chalcopyrite CuBSe2 [I-42d], +1% biaxial strain in the (100) plane; DFT-HSE06; calculated band gap: 2.49 eV
Ba2CrNbO6 [Fm-3m], uniaxial strain ε = -0.8% along [111]; PBEsol+DMFT (remark: not the ground state); calculated band gap: 2.36 eV
HfS6Se2Zr3 [R-3m], lattice parameters set to TiZr3S6Se2 values; r2SCANh; calculated band gap: 0.79 eV
Sr2Au2PAs [P-6m2], +2.4% uniaxial strain along [11-20], other dimensions held; DFT-PBEsol; calculated band gap: 0.00 eV
Mg5Zr3 [I4/mmm], -3% isotropic strain within the (001) plane; DFT-HSE06; calculated band gap: 0.00 eV
CuGa2Te4 [P-42m]; DFT-HSE06; calculated band gap: 0.00 eV
Ge2Pd7Si2 [P3m1]; vdW-DF-C09; calculated band gap: 0.00 eV
O5Sc2Zn2 [P-3m1]; DFT-HSE06; calculated band gap: 4.12 eV
AuRhTa [I4mm]; DFT-HSE06; calculated band gap: 0.00 eV
PbSnO2 [Pmmn]; mBEEF (remark: doubtful: the gap is so narrow that the bands may be crossed or inverted); calculated band gap: 0.11 eV
La2HfScGa4 [P4/mmm]; revTPSS; calculated band gap: 0.00 eV
β-AgAlO2, +1% (001) biaxial strain, out-of-plane dimension fixed; DFT-HSE06; calculated band gap: 2.37 eV [observed: AgAlO2 (Pna21): optical gap = 2.8 eV (give or take 0.1, at an unstated temperature, by diffuse reflectance, on a powder)]
1T-NbS2, at 0.5 GPa; rev-vdW-DF2; calculated band gap: 0.00 eV [observed: NbS2 (phase not stated) at ambient pressure: band gap = 0 eV (a metal, no gap)]
Mo3Ti [Fm-3m], +2% isotropic strain within the (111) plane; r2SCAN+rVV10; calculated band gap: 0.00 eV
C12H16CdN2S8 [C2/m]; HSE06+D3(BJ); calculated band gap: 2.38 eV
CsScTe2 [Ama2]; DFT-PBEsol; calculated band gap: 1.40 eV
O8VW3 [Immm]; DFT (LDA); calculated band gap: 0.00 eV
Au3SSe3V [R3m]; TASK; calculated band gap: 0.72 eV
N2OZr2 [I4/mmm]; GW (G0W0@HSE06); calculated band gap: 3.13 eV
Lu2S3 [Pnma], uniaxial strain ε = -1% along [001]; HSEsol; calculated band gap: 1.40 eV [observed: unstrained Lu2S3 (R-3c): band gap = 3.2 eV]
zircon-type LuO4V [I4_1/amd], -1.5% isotropic strain within the (001) plane; DFT-r2SCAN; calculated band gap: 3.28 eV [observed: unstrained LuO4V (I41/amd): band gap = 3.8 eV (single crystal)]
Cr2Co5Ni [I4/mmm]; DFT-HSE06; calculated band gap: 0.00 eV
BGa2In3Sb6 [P3m1], +1% isotropic strain within the (11-20) plane; DFT-r2SCAN; calculated band gap: 0.00 eV
hexagonal NiO3Sr, at 6 GPa; revM06; calculated band gap: 4.99 eV